First-principles data

LDA predicts that tetragonal BaRuNiGe2 (space group I-4m2, tetragonal) has a density of states within about 0.2 eV of the Fermi level of 0.340 states/eV per atom.
PET-MAD-S 1.6 (machine-learned potential) predicts that tetragonal Ti3In (space group P4/mmm, tetragonal) (remark: doubtful: it relaxed to a cell whose proportions differ from the given one's by over 8%) has a formation energy of -0.14 eV per atom.
PBEsol predicts that tetragonal PtAu (space group P4/nmm, tetragonal) has a density of states within about 0.2 eV of the Fermi level of 0.974 states/eV per atom, a mean Fermi velocity of 3.841 10⁵ m/s, a Drude plasma energy (mean over directions) of 5.873 eV, a Drude plasma energy (in the basal plane) of 6.340 eV, a Drude plasma energy (along c) of 4.807 eV and a resistivity times mean free path, ρλ (mean over directions) of 7.922 10⁻¹⁶ Ω m².
LAK predicts that MgTe (space group F-43m) (+1% uniaxial strain along [001]) has a volume of 34.7 Å³ per atom. In the lab, unstrained MgTe (P63mc) shows a volume of 33.00 Å³/atom (diffraction).
r2SCAN gives trigonal In2GaN3 (space group P-3m1, trigonal) (under an applied pressure of 10 GPa) a lowest optical phonon at the zone centre (negative if imaginary) of 121.3 cm⁻¹, a mean lattice thermal conductivity at 300 K of 9.881 W/(m K), a lattice thermal conductivity across the c axis at 300 K of 9.299 W/(m K), a lattice thermal conductivity along the c axis at 300 K of 11.04 W/(m K) and a mean lattice thermal conductivity at 300 K with a single isotope of each element of 9.908 W/(m K).
r2SCAN gives trigonal Al2PAs (space group P3m1, trigonal) (under biaxial strain of -1.2% in the (0001) plane) a strain normal to the (0001) plane of 0.551 %.
LDA gives W2IrNi (space group Pmm2) a volume of 13.7 Å³ per atom.
r2SCAN predicts that cubic perovskite CsYbCl3 (space group Pm-3m, cubic) (under uniaxial strain of +1.6% in the [110] direction) has an energy relative to the unstrained cell of 0.876 meV/atom and a uniaxial stress, positive in tension of 0.549 GPa.
PBEsol gives tetragonal SrLa2Ag (space group P4mm, tetragonal) a volume of 32.7 Å³ per atom.
vdW-DF3-opt1 gives In3AlSb3As (space group Pmm2) a formation energy of -0.12 eV per atom.
HISS predicts that trigonal Sc2C (space group P-3m1, trigonal) has a density of states within about 0.2 eV of the Fermi level of 0.438 states/eV per atom and a mean Fermi velocity of 2.909 10⁵ m/s.
PBEsol predicts that rhombohedral ScInN2 (space group R3m, rhombohedral) (under biaxial strain of -1.5% in the (0001) plane) has a volume of 14.6 Å³ per atom.
HSE06 predicts that TlIn4IBr4 (space group Imm2) has a volume of 39.0 Å³ per atom.
r2SCAN predicts that rhombohedral MgInGaO4 (space group R3m, rhombohedral) has a volume of 11.7 Å³ per atom.
HSE06 gives monoclinic NaSr2LaSe4 (space group P2/m, monoclinic) (under biaxial strain of -1.5% in the (001) plane, other dimensions fixed) a calculated smallest direct gap of 2.209 eV.
OFR2 predicts that orthorhombic W2TaAl3 (space group Cmmm, orthorhombic) has a formation energy of -0.08 eV per atom.
r2SCAN predicts that tetragonal Fr3LaF6 (space group I4/m, tetragonal) (remark: without LO-TO splitting) has a highest zone-center phonon of 433 cm⁻¹.
GW (G₀W₀@PBEsol) predicts that monoclinic SnGe3Se4 (space group Pm, monoclinic) has a calculated smallest direct gap of 1.284 eV.
OFR2 gives CoPtAl5 (space group Cm) a density of states within about 0.2 eV of the Fermi level of 0.383 states/eV per atom.
PBEsol predicts that RhSn2 (space group Fm-3m) (-2% biaxial strain in the (001) plane) has a density of states within about 0.2 eV of the Fermi level of 0.372 states/eV per atom, a mean Fermi velocity of 8.377 10⁵ m/s, an energy relative to the unstrained cell of 7.868 meV/atom and a mean in-plane stress, positive in tension of -3.116 GPa.
HSE06 predicts that orthorhombic BaZnO2 (space group Cmcm, orthorhombic) (cell parameters taken from SrZnO2) has a calculated band gap of 4.49 eV.
r2SCAN gives monoclinic Sr6Bi3IBr2 (space group C2/m, monoclinic) (under biaxial strain of +3% in the (001) plane) an energy relative to the unstrained cell of 9.877 meV/atom and a mean in-plane stress, positive in tension of 1.303 GPa.
SevenNet-0 (machine-learned potential) predicts that tetragonal TiZrNi (space group I4mm, tetragonal) has a lowest optical phonon at the zone centre (negative if imaginary) of 92.33 cm⁻¹.
PBEsol gives hexagonal ZnTi5 (space group P-6m2, hexagonal) a volume of 16.4 Å³ per atom.
HSE06 predicts that PdNiSn (space group P42/mmc) has a formation energy of -0.33 eV per atom.
HSE06 gives orthorhombic AsTe3 (space group Pmmm, orthorhombic) (cell parameters taken from SbTe3) (remark: doubtful) a density of states within about 0.2 eV of the Fermi level of 0.474 states/eV per atom and a mean Fermi velocity of 14.24 10⁵ m/s.
r2SCAN gives orthorhombic NbZr2C (space group Cmcm, orthorhombic) (under biaxial strain of +2% in the (010) plane) a density of states within about 0.2 eV of the Fermi level of 0.857 states/eV per atom, an energy relative to the unstrained cell of 11.42 meV/atom and a mean in-plane stress, positive in tension of 5.289 GPa.
r2SCAN predicts that In4Al2NSbAs4 (space group Pm) has a shortest distance from N to its first shell of neighbours of 2.178 Å and a longest distance from N to its first shell of neighbours of 2.336 Å.
rVV10 predicts that monoclinic MgGe2HgTe4 (space group P2/m, monoclinic) has a density of states within about 0.2 eV of the Fermi level of 0.271 states/eV per atom.
rMS-RPBEl predicts that NiAu (space group P4/nmm) (at 2 GPa) has a density of states within about 0.2 eV of the Fermi level of 0.696 states/eV per atom, a mean Fermi velocity of 3.512 10⁵ m/s, a spin polarisation near the Fermi level of -58.34 % and a largest spin moment on one atom of 0.676 μB.
HSE12s predicts that tetragonal TiZrTa2Ge2 (space group I4mm, tetragonal) has a volume of 17.8 Å³ per atom.
PET-MAD-S 1.6 (machine-learned potential) gives monoclinic B4NP2As (space group Pm, monoclinic) a volume of 10.6 Å³ per atom.